* bismuth copper selenium oxide (P4/nmm, No. 129): vdW-DF-cx bulk modulus B 87 GPa; vs measured: bulk modulus 83 GPa (powder, synchrotron XRD in diamond anvil cell)
* K2Zn(CN)4 (Fd-3m): r2SCAN bulk modulus B 18 GPa
* LiCrGe2O6 (P21/c): r²SCANh bulk modulus B 113 GPa
* 3R-copper(I) chromite: r²SCAN+D3, Reuss's bound, as under hydrostatic pressure bulk modulus B 160 GPa; vs measured: bulk modulus 156 GPa (delafossite, powder, 298 K, 3rd-order Birch-Murnaghan fit, high-pressure XRD)
* inverse spinel ferrous orthotitanate (Imma, No. 74): AM05 bulk modulus B 172 GPa; vs measured: Fe2TiO4 (spinel, Fd-3m): bulk modulus 147 GPa
* Ti2SnC MAX phase (P63/mmc): RPBE bulk modulus B 127 GPa; vs measured: bulk modulus 152 GPa (211 MAX phase, hexagonal, powder, 300 K, high-pressure synchrotron XRD in DAC)
* calcium boride (Pm-3m, No. 221): PBE+D3 bulk modulus B 155 GPa; vs measured: bulk modulus 170 GPa (powder, synchrotron XRD in a diamond anvil cell at room temperature)
* cubic perovskite potassium tantalum oxide: BLYP bulk modulus B 178 GPa; vs measured: bulk modulus 230 GPa
* CaFeSi2O6 (C2/c): PBE+D3 bulk modulus B 118 GPa; vs measured: bulk modulus 119 GPa (hedenbergite, K' assumed 4, DAC powder XRD)
* eta-TiNi3 (P63/mmc): r²SCAN+rVV10 bulk modulus B 221 GPa
* BGO (I-43d, No. 220): optB86b-vdW bulk modulus B 58 GPa
* Ta4AlC3 MAX phase: rev-vdW-DF2 bulk modulus B 244 GPa; vs measured: bulk modulus 261 GPa (high-pressure X-ray diffraction)
* B1 caesium hydride: r²SCAN+D4 bulk modulus B 10 GPa; vs measured: bulk modulus 8 GPa (NaCl structure)
* zinc blende boron monophosphide (F-43m, No. 216): BEEF-vdW bulk modulus B 161 GPa; vs measured: bulk modulus 172 GPa
* cubic perovskite potassium manganese trifluoride (Pm-3m, No. 221): r²SCANh bulk modulus B 73 GPa; vs measured: bulk modulus 64 GPa (cubic perovskite, 298 K, Murnaghan equation of state fit, X-ray diffraction under pressure)
* gillespite (BaFeSi4O10): PBE0, Reuss's bound, as under hydrostatic pressure bulk modulus B 82 GPa; vs measured: bulk modulus 62 GPa (gillespite I (tetragonal), single crystal, isothermal, static compression)
* Ca2N (R-3m): BEEF-vdW bulk modulus B 35 GPa; vs measured: bulk modulus 45 GPa (synchrotron powder XRD in a diamond-anvil cell at room temperature)
* sylvanite AgAuTe4: LDA bulk modulus B 41 GPa; vs measured: bulk modulus 41.1 GPa (low-pressure monoclinic P2/c, single crystal, 300 K, high-pressure XRD)
* NaCl-type rubidium iodide: AM05 bulk modulus B 9 GPa; vs measured: bulk modulus 10.6 GPa (rocksalt, 293 K)
* A15 trivanadium silicide (Pm-3n, No. 223): revPBE+D3 bulk modulus B 222 GPa; vs measured: bulk modulus 176 GPa (300 K)
* FeAl2O4 (Fd-3m): vdW-DF3-opt2 bulk modulus B 194 GPa; vs measured: bulk modulus 211 GPa
* manganese(II) metasilicate clinopyroxene: BLYP, Reuss's bound, as under hydrostatic pressure bulk modulus B 112 GPa; vs measured: bulk modulus 102 GPa (clinopyroxene P21/c)
* barium magnesium tetrafluoride (Cmc2_1, No. 36): r²SCAN, Reuss's bound, as under hydrostatic pressure bulk modulus B 57 GPa; vs measured: bulk modulus 60.65 GPa (orthorhombic, 293 K, adiabatic, Hill average of single-crystal constants, ultrasonic pulse)
* barium zinc fluoride (Cmc2_1, No. 36): vdW-DF-cx bulk modulus B 58 GPa